First-principles data

When fluorite-type PtAl₂ (pressurized to 1.5 GPa) is calculated with PET-OMat-S (machine-learned potential), the wavenumber of the lowest-lying optical phonon at the Brillouin zone centre (negative if imaginary) is 220.9 cm^-1.
When PdAuGaSb (#156) is calculated with DFT (r2SCAN) (remark: without LO-TO splitting), the highest-frequency Γ mode without LO–TO splitting is 181 cm^-1.
We ran PET-OMAD-S (machine-learned potential) on zinc blende CdTe (biaxially strained by +2% in the (001) plane) and found that its atomic volume is 35 Å3/atom. As measured, unstrained CdTe (F-43m) has a volume of 34.01 Å³/atom (diffraction).
We ran AM05 on spinel Mg₂GeO₄ (biaxially strained by +1.5% in the (001) plane) and found that its calculated lowest direct bandgap is 3.029 eV. In the lab, Mg2GeO4 (spinel, Fd-3m) shows an optical gap of 5.1 eV (film, spectroscopic ellipsometry).